Simulation summary

Compound, Space group, System, Functional, Mean atomic volume [A^3/atom], experiment
B2 PtAl, Pm-3m, -1.5% biaxial strain in the (001) plane, DFT-PBE, 14.7, -
Ni3Fe, R-3m, at 12 GPa, SevenNet-0 (machine-learned potential), 10.1, Ni3Fe (Pm-3m) at ambient pressure: volume = 11.14 Å³/atom (diffraction)
Ta2NbC3, Immm, -, DFT-PBE, 11.2, -
GeSe2, P-3m1, -, DFT (LDA), 21.5, -
defect chalcopyrite ZnIn2Te4, -, P = 6 GPa, DFT-PBEsol, 28.5, -
V4Ni4SnSi3, P-43m, -2.4% uniaxial strain along [111], MACE-MPA-0 (machine-learned potential), 14.4, -
Pb2CGe, R3m, -, DFT (r2SCAN), 25.2, -
Mn2AuZn, P4/mmm, -, DFT-PBEsol, 14.4, -